DFT results

According to PET-OMAD-S+D3(BJ) (machine-learned potential), CSe₂ (No. 64) (under 1.5 GPa) (remark: doubtful: it relaxed to a cell whose proportions differ from the given one's by over 8%) has a lowest zone-centre optic mode frequency (negative when imaginary) of 46.04 cm^-1.

According to GGA-PBEsol, InGa₂P₃ (No. 119) (+2.4% biaxial strain parallel to (001), zero out-of-plane strain) (remark: without LO-TO splitting) has a top zone-centre optical mode of 336 cm^-1.

At the HSE level, SrCa₂SiCl₂ (No. 71) shows a calculated lowest direct bandgap of 0.525 eV.

At the vdW-DF level, La₂ScSnN (No. 123) (remark: doubtful: the average over energy may be far from the value at the Fermi level itself, and can even change the other way) shows a D(E) averaged from about 0.2 eV below to about 0.2 eV above EF of 0.973 states/eV per atom.

At the DFT-LDA level, KLaGe₂O₆ (No. 44) (remark: without LO-TO splitting) shows a top zone-centre optical mode of 785 cm^-1.

According to PET-OMat-S (machine-learned potential), Au₃Ag (No. 25) (under 4.5 GPa) (remark: without LO-TO splitting) has a top zone-centre optical mode of 158 cm^-1.

According to AM05, SnSi2Ge3N8 (Pm) has an average ε∞ of 4.903 and a directionally averaged long-wavelength refractive index of 2.214.

According to DFT-LDA, CdZnSe2 (P-4m2) (+2% biaxial strain in the (001) plane, other dimensions held) has a strain-induced change in total energy of 7.970 meV atom⁻¹ and a mean in-plane stress (negative in compression) of 2.517 GPa.

According to r²SCAN, Ti₂AlN (No. 194) (uniaxially strained by +2% along [11̄00], zero transverse strain) (remark: without LO-TO splitting) has a top zone-centre optical mode of 595 cm^-1.

According to GGA-PBEsol, PdSe₂ (No. 205) (under 8 GPa) has a longitudinal acoustic velocity (polycrystalline average) of 4.675 km/s, a speed of sound (shear waves, polycrystal) of 1.912 km/s and a Debye temperature (elastic) of 245.4 K.

At the GGA-PBEsol level, ScWO₄ (No. 65) shows a lowest zone-centre optic mode frequency (negative when imaginary) of 117.7 cm^-1.

At the BEEF-vdW level, V₂Mo₃ (No. 69) shows a volume of 15 A^3/atom.

According to PET-OMAD-S (machine-learned potential), ordered Ge₀.₂Si₀.₈ (No. 12) has a K0 of 83 GPa.

According to GGA-PBEsol, Sc2ZnAl (Pmma) has a formation energy per atom of -0.4 eV atom⁻¹.

At the r²SCAN level, ZrAl3-type Pd3In (I4/mmm) (-1% biaxial strain in the (100) plane) shows a lowest zone-centre optic mode frequency (negative when imaginary) of 99.51 cm^-1.

According to r²SCAN, Sr3Hf2PbO9 (P-3m1) (on the lattice of Ba3Hf2PbO9) (remark: without LO-TO splitting) has a top zone-centre optical mode of 793 cm^-1.

At the r²SCAN level, SrSi₂ (No. 194) shows a D(E) averaged from about 0.4 eV below to about 0.4 eV above EF of 0.264 states/eV per atom, a polarization-averaged intraband plasma energy of 4.162 eV, a basal-plane Drude plasma energy ħω_p of 4.334 eV, a free-carrier plasma energy in the c direction of 3.796 eV, a bulk resistivity × MFP, directional mean of 22.62 10⁻¹⁶ Ω m² and a ρ0λ within the basal plane of 21.23 10⁻¹⁶ Ω m².

At the r²SCAN level, ordered Ge₀.₈Si₀.₂ (No. 139) shows a calculated energy gap of 0.0 eV. In experiments on Ge0.8Si0.2 (alloy, Fd-3m), the band gap is 0.86 eV (single crystal).

According to GGA-PBEsol, BaLa₂Se₃ (No. 164) has a ρ0λ within the basal plane of 21.14 10⁻¹⁶ Ω m², a ρλ product along [001] of 39.48 10⁻¹⁶ Ω m², a Poisson's ratio (Hill) of 0.283, a longitudinal acoustic velocity (polycrystalline average) of 4.130 km/s, a speed of sound (shear waves, polycrystal) of 2.270 km/s and a Debye temperature (elastic) of 244.1 K.

At the HSE level, YMn₂Ga₂C (No. 123) shows a single-crystal elastic constant C13 of 55.79 GPa, a single-crystal elastic constant C33 of 161.9 GPa, a single-crystal elastic constant C44 of 69.66 GPa, a maximum spin magnetic moment on a single atom of 3.279 Bohr magnetons, a Poisson's ratio (Hill) of 0.210 and a longitudinal acoustic velocity (polycrystalline average) of 5.564 km/s.

According to r²SCAN, A15 Ta₃Au has a Poisson's ratio (Hill) of 0.337, a longitudinal acoustic velocity (polycrystalline average) of 4.312 km/s, a speed of sound (shear waves, polycrystal) of 2.139 km/s and a Debye temperature (elastic) of 274.2 K.

According to HISS+SOC, Rb2SrIn (P4/mmm) has a calculated energy gap of 0.0 eV.

At the r2SCANh level, ordered SnSe₀.₇₅S₀.₂₅ (No. 8) shows a calculated lowest direct bandgap of 1.666 eV. In experiments on SnSe0.75S0.25 (alloy, Pnma), the band gap is 0.99 eV (77 K).

According to r²SCAN, Ca3Pd6Sn2Pb (C2/m) has a longitudinal acoustic velocity (polycrystalline average) of 3.340 km/s, a speed of sound (shear waves, polycrystal) of 1.904 km/s and a Debye temperature (elastic) of 227.1 K.

At the r²SCAN level, 15R-SiC (under 5 GPa) shows a volume of 10 A^3/atom. In experiments on SiC (P3m1) at ambient pressure, the volume is 10.33 Å³/atom (diffraction).

According to HSE, K₂CaPbO₄ (No. 10) has an average nearest-neighbor distance at the 6-coordinate Ca site of 2.370 Å.

According to MACE-MPA-0 (machine-learned potential), Sr2ScTaO6 (P4/mmm) has a lowest zone-centre optic mode frequency (negative when imaginary) of -136.9 cm^-1.

At the GGA-PBEsol level, Al₄GaP₃Se₃ (No. 25) shows a hole conductivity effective mass (directional harmonic mean) of 0.712 m_e, a G_Hill of 31.29 GPa, a Hill-averaged Young's modulus of 79.30 GPa, a highest phonon frequency at q = 0 for the cell used in the calculation of 451.5 cm^-1, a mixing enthalpy with respect to Pmm2 Ga₅P₃Se₃ and Pmm2 Al₅P₃Se₃ of -8.608 meV atom⁻¹ and a Poisson's ratio (Hill) of 0.267.

At the PBEsol+SOC level, Sr₂FeTaO₆ (No. 225) (remark: not the ground state) shows a net magnetic moment μ of 0.5 μ_B/atom.

According to r2SCAN+rVV10, B3N2As (I-4m2) (at 5 GPa) has a volume of 8 A^3/atom.

According to GGA-PBEsol, Pb₃SrO₄ (No. 65) has a Debye temperature (elastic) of 279.6 K.

According to GGA-PBEsol, In₂Si₂O₇ (No. 12) has a K0 of 162 GPa.